compound; space group; case; theory; remark; result; experimental value
AuCu3-type YPt3; -; -; r²SCAN+rVV10; -; formation energy per atom -1.07 eV atom⁻¹; formation enthalpy -0.901 eV per atom (give or take 0.021, by direct synthesis calorimetry)
orthorhombic intermetallic Pt3Fe; Cmmm; under biaxial strain of +3% in the (001) plane; DFT-PBEsol; -; total magnetic moment per atom 1.00 μB/atom; unstrained Pt3Fe (disordered, Fm-3m): saturation moment per atom 1 μB (disordered by plastic deformation, 24.9 at.% Fe)
α-LiH2N; -; under biaxial strain of -3% in the (110) plane; PET-MAD-S 1.6 (machine-learned potential); -; average volume per atom 7.4 Å³/atom; unstrained LiH2N (I-4): volume 8.15 Å³/atom (diffraction)
PbSn4Se5; I4/mmm; +2.4% biaxial strain in the (001) plane; DFT-PBEsol; -; "lattice constant a 4.328 Å; length of lattice vector c 29.79 Å; theoretical density 6.411 g/cm3; mean NN distance 2.960 Å; shortest Sn–neighbor distance in the first coordination shell 2.938 Å; maximum first-shell Sn–neighbour separation r_max 3.060 Å"; -
VMoO5; Amm2; -; vdW-DF-C09; -; calculated energy gap 0.00 eV; VMoO5 (P4/n): optical gap 0.9 eV (direct allowed plot, lower of two edges, photoacoustic spectroscopy)
rhombohedral silver copper chloride (AgCuCl2); R3m; at a pressure of 1.5 GPa; DFT-PBEsol; -; average volume per atom 20.9 Å³/atom; -
cubic lead zirconium oxide (PbZrO3); Pm-3m; -; DFT-PBE; -; electron band mass 0.28 m₀; -
trigonal GaAl2PAs2; P3m1; +2.25% biaxial (0001) strain at constant perpendicular cell length; HSE06@PBE; -; calculated direct band gap 1.442 eV; -
orthorhombic zirconium vanadium palladium silicide (Zr2VPd3Si3); Amm2; -; PET-OMat-S (machine-learned potential); -; incompressibility 158 GPa; -
rhombohedral manganese tin selenide (MnSnSe3); R3; +2% strain along [0001], no Poisson relaxation; DFT-r2SCAN; -; total magnetic moment per atom 0.77 μB/atom; -
tetragonal Zr4CrC2N3; I4/mmm; at the lattice parameters of Zr4TiC2N3; SCAN; -; total magnetic moment per atom 0.05 μB/atom; -
tetragonal BaSiO2S; P4/mmm; at a pressure of 10 GPa; DFT-PBE; -; average volume per atom 13.6 Å³/atom; -
trigonal ordered GaTe0.25Se0.25S0.5; P3m1; under biaxial strain of +1.6% in the (0001) plane; DFT (LDA); -; average volume per atom 24.3 Å³/atom; -
Zn2CuGeO4; R3m; -; DFT (LDA); doubtful: it includes the strain energy of another functional's geometry; formation energy per atom -1.22 eV atom⁻¹; -
tetragonal Co; I4/mmm; -; EAM (force field); doubtful: it relaxed to a cell whose proportions differ from the given one's by over 8%; "VRH shear modulus G 55.39 GPa; Hill-averaged Young's modulus 152.3 GPa; Poisson's ratio (Hill) 0.375"; "Co (P63/mmc): shear modulus 75 GPa; Co (hexagonal, P63/mmc): Poisson's ratio 0.31; Co (α): Young's modulus 210 GPa (298 K)"
FeCl2; C2/m; +1% uniaxial strain along [010]; rev-vdW-DF2; not the ground state; maximum first-shell Cl–neighbour separation r_max 2.457 Å; -
orthorhombic magnesium gallium aluminum oxide (MgGaAlO4); Imma; under biaxial strain of -1.5% in the (001) plane; AM05; doubtful; directionally averaged hole effective mass (harmonic mean) 1.918 m₀; -
orthorhombic ordered W0.75Mo0.25S2; Pmm2; under biaxial strain of -0.5% in the (010) plane; optB88-vdW; -; calculated energy gap 0.81 eV; W0.75Mo0.25S2 (alloy, P63/mmc): optical gap 1.9 eV (1 layer, reflectance contrast at room temperature)
monoclinic hafnium niobium nitride (HfNbN2); Cm; under biaxial strain of -1% in the (001) plane; PET-MAD-S 1.6 (machine-learned potential); -; average volume per atom 11.1 Å³/atom; -
tetragonal ordered Hf0.5Zr0.5GeO4; P422; under biaxial strain of -2.4% in the (001) plane; DFT-PBEsol; -; "lattice constant a 4.975 Å; length of lattice vector c 4.763 Å; theoretical density 7.647 g/cm3; mean NN distance 1.849 Å; shortest Ge–neighbor distance in the first coordination shell 1.787 Å; maximum first-shell Ge–neighbour separation r_max 1.787 Å"; -
cubic yttrium nitride (YN); Fm-3m; at the lattice parameters of ScN; PW91; doubtful; DOS near EF (about ±0.2 eV) 0.044 states/eV per atom; -
tetragonal BaTiO3; -; under biaxial strain of -3% in the (100) plane; LAK; -; calculated direct band gap 2.610 eV; unstrained BaTiO3 (tetragonal, P4mm): smallest direct gap 3.05 eV (single crystal, 298 K, from k^2 extrapolation, optical absorption edge)
GeSe2; -; nanosheet; rev-vdW-DF2; -; DOS near EF (about ±0.2 eV) 0.308 states/eV per atom; -
tetragonal HfSiO4; I41md; -; HSE06@PBE; -; calculated energy gap 5.29 eV; HfSiO4 (amorphous): band gap 6.0 eV